Simulation summary

GFN1-xTB (tight binding) gives CoNiSi4 (space group P4/mmm) a lowest zone-center optical phonon frequency (negative if imaginary) of -40.86 cm⁻¹.
DFT-PBE predicts that Nb1 O4 V1 (space group Cmmm, #65) has a heat of formation of -2.51 eV per atom.
AM05 predicts that Pt1 Si2 Ti1 (space group Pmn21, #31) has a density of states N(E) averaged over approximately EF ± 0.2 eV of 0.353 states/eV per atom.
r2SCAN+rVV10 predicts that CdI2-type PtSe2 (remark: doubtful: it relaxed to a cell whose proportions differ from the given one's by over 8%) has a density of states N(E) averaged over approximately EF ± 0.2 eV of 0.101 states/eV per atom.
MS2 gives ordered PbS0.25Se0.75 (space group Pmm2, #25) (Pmm2 starting configuration) a calculated min. direct gap of 0.409 eV.
PBE+U predicts that Cr1 O9 Ru2 Sr3 (space group Cmcm, #63) has a heat of formation of -2.38 eV per atom.
Tersoff (force field) predicts that Ge5 Si9 (space group R3m, #160) has a C44 of 48.75 GPa, a Poisson's ratio from the Hill-averaged bulk and shear moduli of 0.246, a Vickers hardness (empirical model) of 8.260 GPa, a longitudinal wave velocity of the polycrystalline aggregate of 6.816 km/s, an aggregate shear-wave velocity VS of 3.957 km/s and an elastic-constant Debye temperature TD of 474.5 K.
DFT-PBE gives GeSi5C5Sn (space group R3) (+2% biaxial strain in the (0001) plane, other dimensions held) a total (electronic + ionic) dielectric constant of 13.2.
GFN1-xTB (tight binding) gives rock-salt TiN (space group Fm-3m) (remark: without LO-TO splitting) a top zone-centre optical mode of 289 cm⁻¹.
PET-OMAD-S (machine-learned potential) predicts that ordered TaSi0.5Ge0.5 (space group Pmm2, #25) (+1.5% [010] uniaxial strain) has a cell volume per atom of 16.0 A^3/atom.
DFT-PBEsol predicts that Fe4CdB4Pb (space group Cmmm) has a density of states N(E) averaged over approximately EF ± 0.2 eV of 0.599 states/eV per atom, a spin polarization near EF of -3.84 % and a maximum local spin moment of 1.107 μ_B.
PBE+D3(BJ) predicts that ordered Hf0.5Zr0.5SnS4 (space group Pm, #6) ((001) plane strained biaxially by -1%) has a mh* (harmonic average over directions) of 0.586 m0, an E_strained − E_unstrained of 1.317 meV/atom and a mean biaxial stress (tension positive) of -0.956 GPa.
DFT (LDA) predicts that Al2 Mg3 N4 (space group C2/c, #15) (+2.4% [100] uniaxial strain) (remark: doubtful) has a mh* (harmonic average over directions) of 1.587 m0.
DFT-PBEsol predicts that C2 Nb1 Si1 (space group P63mc, #186) has a heat of formation of 0.12 eV per atom.
r2SCAN+D4 predicts that NaCl-type AgF has a cell volume per atom of 14.7 A^3/atom. Experiment gives it a volume of 14.89 Å³/atom (diffraction).
vdW-DF-cx predicts that La5 N4 Sb1 (space group C2/m, #12) has a density of states N(E) averaged over approximately EF ± 0.2 eV of 0.186 states/eV per atom.
GW (G0W0 from PBE) gives B3 N2 P1 (space group Imm2, #44) ([001]–[100] shear strain: +4.5%) a calculated min. direct gap of 1.763 eV.
PBE+U predicts that Fe1 Hg4 In1 O7 (space group P63/mmc, #194) has an a of 3.522 Å and a unit-cell edge length c of 38.34 Å.
DFT-PBEsol gives Sc2GaAl2Sb5 (space group Cc) a heat of formation of -0.19 eV per atom.
DFT-PBE gives 3C-GaP a cell volume per atom of 21.3 A^3/atom. When it is measured, the volume is 20.24 Å³/atom (diffraction).
MACE-MPA-0 (machine-learned potential) gives L10 NiFe (space group P4/mmm) (+1% uniaxial strain along [001]) (remark: without LO-TO splitting) a top zone-centre optical mode of 249 cm⁻¹.
DFT-PBEsol gives CdMg3S4 (space group P3m1) a lowest zone-center optical phonon frequency (negative if imaginary) of 40.79 cm⁻¹.
revPBE gives Ta1 W1 (space group Pm-3m, #221) (remark: doubtful: it includes the strain energy of another functional's geometry) a relative total energy (P2/m phase taken as zero) of -46.19 meV/atom.
DFT-HSE06 gives a 2D sheet of ordered Zr0.5Ti0.5SnS4 (biaxially strained in plane by +3%) a calculated bandgap energy of 1.14 eV.
DFT (LDA) predicts that Co1 Si1 Ti1 (space group Pnma, #62) (+3% [010] uniaxial strain) has a cell volume per atom of 12.5 A^3/atom.
PET-OMAD-S (machine-learned potential) gives ordered Zr0.8Hf0.2O2 (space group R-3m, #166) (+2% (0001) biaxial strain, out-of-plane dimension fixed) an E_strained − E_unstrained of 13.56 meV/atom and a mean biaxial stress (tension positive) of 9.594 GPa.
r2SCAN+rVV10 predicts that Si7C6Ge (space group R3m) has a calculated bandgap energy of 0.00 eV.
DFT-PBEsol gives Ga7AlP8 (space group P3m1) a density ρ of 3.932 g/cm^3, a nearest-neighbor distance averaged over all atoms of 2.353 Å, an a of 3.836 Å, a unit-cell edge length c of 25.28 Å and a ⟨dNN⟩ (P site, 4-fold coordination) of 2.356 Å.
DFT-PBEsol predicts that Al2 As2 Ga1 P1 (space group P3m1, #156) (+0.5% [0001] uniaxial strain) has an E_strained − E_unstrained of 0.196 meV/atom and a σ (uniaxial, tension positive) of 0.669 GPa.
DFT-PBE predicts that ordered Mg0.75Zn0.25O (space group Pm-3m, #221) (+0.5% [110] uniaxial strain) has an E_strained − E_unstrained of 0.158 meV/atom and a σ (uniaxial, tension positive) of 1.303 GPa.
DFT-PBE predicts that tetragonal Ruddlesden-Popper Sr3Hf2O7 (-2.4% [110] uniaxial strain) has a cell volume per atom of 14.8 A^3/atom.
DFT-HSE06 predicts that Cu2 Mn1 N2 (space group P-3m1, #164) has a calculated bandgap energy of 0.00 eV.